Simulation summary

RPBE run on β-GaAlO3 in No. 12, under biaxial strain of +2.4% in the (010) plane finished: strain energy per atom = 12.13 meV per atom, mean in-plane stress (negative in compression) = 7.311 GPa
HSE run on GeSb2STe3, sheet, -0.8% uniaxial strain along a shortest lattice vector (remark: doubtful) finished: ionization energy = 4.54 eV
DFT-LDA run on ordered WS1.25Se0.75 in No. 6, under biaxial strain of +3% in the (001) plane finished: calculated energy band gap = 0.46 eV
GGA-PBE run on MoCoNi in I4mm finished: cell volume per atom = 12.4 Å³ per atom
GGA-PBE run on AuInSSe in No. 160 finished: lattice parameter a = 3.950 Å, lattice parameter c = 19.03 Å, mass density = 8.193 g/cm^3, mean distance to the closest neighbouring atom = 2.749 Å
GGA-PBEsol run on WMoSTe3 in Imm2 finished: CBM effective mass = 0.57 m₀
r²SCAN run on LiMnNbO4 in No. 95 (remark: not the ground state) finished: maximum local spin moment = 4.073 μB
DFT-LDA run on ordered Ga0.75Al0.25P0.25As0.75 in No. 38, [010] axis strained by +1.6%, remaining dimensions unchanged finished: orientationally averaged effective hole mass (harmonic average) = 0.134 m₀, strain energy per atom = 2.551 meV per atom, σ (uniaxial, tension positive) = 2.307 GPa
GGA-PBEsol run on ordered Ge0.2Si0.8C in No. 156, under biaxial strain of -0.5% in the (0001) plane finished: orientationally averaged effective hole mass (harmonic average) = 0.559 m₀, strain energy per atom = 0.917 meV per atom, mean in-plane stress (negative in compression) = -2.813 GPa
GGA-PBEsol run on TaWP2Cl2 in No. 187 (remark: doubtful: the k-mesh, or the interpolation on it, may be too coarse) finished: N(E) within ~0.2 eV of EF = 0.531 states/eV per atom
GGA-PBE run on MgHg3S3Se in Pm finished: cell volume per atom = 26.9 Å³ per atom
GGA-PBE run on NaAlH4 in I41/a, -4.5% biaxial strain in the (001) plane, other dimensions held finished: mean distance to the closest neighbouring atom = 1.736 Å, shortest Al–X distance (X in the first shell) = 1.630 Å, longest center-to-vertex distance in the Al coordination polyhedron = 1.630 Å
r²SCAN run on ScGaO3 in No. 8, under biaxial strain of -2.4% in the (010) plane, other dimensions fixed finished: mean distance to the closest neighbouring atom = 1.917 Å, shortest Ga–X distance (X in the first shell) = 1.852 Å, longest center-to-vertex distance in the Ga coordination polyhedron = 2.125 Å
EAM (force field) run on CoAu2Cu in No. 12 finished: bulk modulus K = 154 GPa
GGA-PBE run on CsSrF3 in Pm-3m (remark: doubtful) finished: orientationally averaged effective hole mass (harmonic average) = 4.591 m₀
SevenNet-l3i5 (machine-learned potential) run on MnPtTe2 in No. 164 finished: cell volume per atom = 22.5 Å³ per atom
LAK run on ordered Hf0.25Zr0.5Ti0.25O2 in No. 21, under biaxial strain of +1% in the (001) plane finished: CBM effective mass = 1.03 m₀
PET-OMat-S (machine-learned potential) run on B3 AlP, under biaxial strain of -1% in the (001) plane finished: cell volume per atom = 20.7 Å³ per atom
r²SCAN run on C40 TaSi2 finished: cell volume per atom = 14.4 Å³ per atom; vs measured: volume = 14.47 Å³/atom (diffraction)
GGA-PBEsol run on La2MnHfO6 in No. 123, under an applied pressure of 3 GPa finished: cell volume per atom = 12.4 Å³ per atom
mBJ run on β-SnS in Cmcm finished: orientationally averaged effective hole mass (harmonic average) = 0.149 m₀; vs measured: SnS (orthorhombic, Pnma): hole mass = 0.95 m_e (density-of-states)
r²SCAN run on face-centered cubic Pt finished: elastic stiffness constant C44 = 62.33 GPa; vs measured: C44 = 76.5 GPa (fcc)
GGA-PBEsol run on vacancy-ordered double perovskite Cs2TeI6, [110]–[001] shear strain: +1.2% finished: mean distance to the closest neighbouring atom = 3.189 Å, shortest Cs–X distance (X in the first shell) = 4.086 Å, longest center-to-vertex distance in the Cs coordination polyhedron = 4.123 Å
CHGNet 0.3.0 (machine-learned potential) run on Nb3GeS4O in P-6m2 (remark: without LO-TO splitting) finished: highest optical phonon frequency at Γ = 935 1/cm
r²SCAN run on ordered Cd0.5Zn0.5Se in No. 156, in the CdZnS2 lattice finished: calculated lowest direct band-gap energy E_dir = 1.519 eV; vs measured: unstrained Cd0.5Zn0.5Se (alloy, F-43m): band gap = 2.1 eV (experimental value quoted from Adachi's 2009 compilation)
GGA-PBEsol run on Pb2Si3CGe4 in No. 160 finished: formation energy per atom = 0.48 eV atom⁻¹
DFT-LDA run on ordered ScIn0.5Ga0.5S3 in No. 146 finished: orientationally averaged effective hole mass (harmonic average) = 0.810 m₀
GGA-PBEsol run on B33 ZrNi in Cmcm, at 5 GPa finished: calculated energy band gap = 0.00 eV; vs measured: ZrNi (CrB type, Cmcm) at ambient pressure: band gap = 0 eV (a metal, no gap)
DFT-LDA run on Cd3MgZn2O6 in No. 157 finished: formation energy per atom = -1.67 eV atom⁻¹
r²SCAN run on NiCu7 in No. 12, under biaxial strain of +1.2% in the (001) plane finished: N(E) within ~0.2 eV of EF = 0.358 states/eV per atom
PET-OMat-S (machine-learned potential) run on Ba2HfReO6 in No. 123, [110]–[001] shear strain: +2.25% finished: strain energy per atom = 1.682 meV per atom, τ_shear = 1.701 GPa
WC run on BaB2SnO6 in No. 148, in the BaB2TiO6 lattice finished: calculated lowest direct band-gap energy E_dir = 4.192 eV